Calculated properties

r²SCAN+U+rVV10 run on monoclinic Cu3O4 (space group C2/c, #15) finished: formation energy = -0.6 eV/atom
r2SCAN run on cubic PtBaGe (space group P2_13, #198) finished: shear modulus = 25 GPa, Young's modulus = 67 GPa
r²SCAN+U run on anatase HfO2 (space group I4_1/amd, #141), spin polarisation off finished: formation energy = -3.9 eV/atom; vs expt.: HfO2 (phase not stated): formation enthalpy -271 kcal/mol (298 K)
r2SCAN run on tetragonal Ir2Mg2Sc (space group I4/mmm, #139), (001) slab finished: adsorption energy of CO by r2SCAN = -0.77 eV
r2SCAN run on trigonal Zn2Ti2N (space group P-3m1, #164) finished: net magnetic moment = 0.0 μB/atom
r2SCAN run on rhombohedral Zr4RbO2N3 (space group R3m, #160) finished: volume = 13 Å³/atom
HSE06 with spin-orbit coupling where it matters, averaged at 300 K, over all directions run on rhombohedral ErRbS2 (space group R-3m, #166), carriers: holes (remark: without spin-orbit coupling) finished: mean hole mass in HSE06 = 0.85 mₑ
RPBE run on cubic PbPdSi (space group P2_13, #198) (remark: on (110)) finished: potential of zero charge in RPBE = -0.87 V, double layer's capacitance in RPBE = 16.9 μF/cm²
r2SCAN run on Sm2Ir2O7 (space group Fd-3m) finished: bulk modulus = 207 GPa; vs expt.: bulk modulus 200.7 GPa (pyrochlore, powder, 300 K, high-pressure synchrotron XRD)
r2SCAN run on tetragonal ZnLa4O4TeSe2 (space group I-4m2, #119) finished: volume = 21 Å³/atom
r²SCAN+rVV10 run on trigonal Ta3Na2N4 (space group P-3m1, #164) finished: density = 9.15 g/cm³, energy above competing phases = 226 meV/atom, cohesive energy = 6.09 eV/atom, states at Fermi level = 0.17 per eV per atom
r2SCAN run on trigonal Mg2CaCl6 (space group P-31m, #162) finished: net magnetic moment = 0.0 μB/atom
PBEsol run on hexagonal CrTi3C4 (space group P6_3/mmc, #194) finished: formation energy = -0.7 eV/atom
r2SCAN run on rhombohedral CdTl2O2 (space group R-3m, #166) finished: shear modulus = 16 GPa, Young's modulus = 40 GPa
HSE06 run on tetragonal Ba4As2Te (space group I-42d, #122) finished: computed least direct gap = 1.76 eV
r2SCAN run on MgZn2Be2Te5 (space group I-4m2) finished: shear modulus = 26 GPa, Young's modulus = 66 GPa
r2SCAN run on rhombohedral Ca3SnC4N8 (space group R3m, #160) finished: net magnetic moment = 0.0 μB/atom
r²SCAN+D4 run on monoclinic Hf3Lu2S9 (space group C2/m, #12) finished: bulk modulus = 38 GPa
r²SCAN+rVV10 run on Hf4Te9 (space group P-3m1) finished: formation energy = -0.8 eV/atom
r2SCAN run on SrZr2N3 (space group P63/mmc) finished: density = 6.25 g/cm³, energy above competing phases = 114 meV/atom, cohesive energy = 6.18 eV/atom, states at Fermi level = 0.29 per eV per atom
HSE06 run on tetragonal InCuSiS4 (space group I-4, #82) finished: computed band gap = 2.7 eV
the study of adsorption in HSE06+D4 (starting from r²SCAN's structures) run on trigonal NiHf2Ge2PS (space group P-3m1, #164), (0001) slab finished: adsorption energy of CO by HSE06+D4 = -0.10 eV
G0W0@r²SCAN run on antifluorite Li2O finished: computed excess of the least direct gap over the band gap by G0W0, before the exciton = 0.52 eV
r²SCAN+rVV10 run on triclinic Al4In4NiMgF30 (space group P-1, #2) finished: net magnetic moment = 0.0 μB/atom